First-principles data

Q: What does PBE give for TaW2Mo2 [Fmm2]?
A: The DOS within ~0.2 eV of EF is 0.463 states/eV per atom.

Task: estimate the PBEsol result for a (100)-oriented TaWMoSi6 surface [Fmm2] (4.6 Å thick film).
Answer: DOS within ~0.2 eV of EF 0.645 states/eV per atom

Q: What does optB88-vdW give for a neutral S-on-Se antisite in PbCdSSe [R3m] (28 atoms per supercell, pure elements as reference) (remark: doubtful: it includes the strain energy of another functional's geometry)?
A: The defect formation enthalpy ΔHf is -0.3 eV.

Q: What does optB88-vdW give for a (100)-oriented PdNiInSb surface [Pmn21] (5.5 Å thick film)?
A: The vacuum work function is 4.2 eV.

Q: What does HSE06 give for an atomically thin sheet of Bi6Te6SeS2?
A: The calculated energy gap is 1.5 eV.

Q: What does PET-MAD-S 1.6+D3(BJ) (machine-learned potential) give for Sb8Te3Se2S7 [Pm]?
A: The mean atomic volume is 28 A^3/atom.

Task: estimate the WC result for a (11-20)-oriented SrAlSi surface [P-6m2] (6.4 Å thick film) (remark: doubtful: it includes the strain energy of another functional's geometry).
Answer: specific surface energy 1.0 J m⁻²

When BeO (P63mc) is measured, the formation enthalpy is -598.7 kJ/mol (bromellite, 298 K).
Task: estimate the PBEsol result for wurtzite beryllium oxide [P63mc].
Answer: heat of formation -2.8 eV atom⁻¹

When Sn3N4 (Fd-3m) is measured, the ionisation energy is 5.9 eV (film).
Q: What does HSEsol give for a (0001)-oriented β-tin nitride surface (6.9 Å thick film)?
A: The VBM depth below vacuum is 5.9 eV.

Q: What does PBE+D3(BJ) give for a sheet of Ga2TeSe [P63mc] (3 layers) (remark: doubtful)?
A: The electron affinity (EA) is 4.8 eV.

Task: estimate the PBE result for the (0001) surface of GaAlO3 [R-3] (8.9 Å film).
Answer: VBM depth below vacuum 6.5 eV

Q: What does PBE give for a neutral Mo-on-Hf antisite in HfZrMo4 [F-43m] (cell size N_atoms = 24)?
A: The DOS within ~0.4 eV of EF is 0.690 states/eV per atom.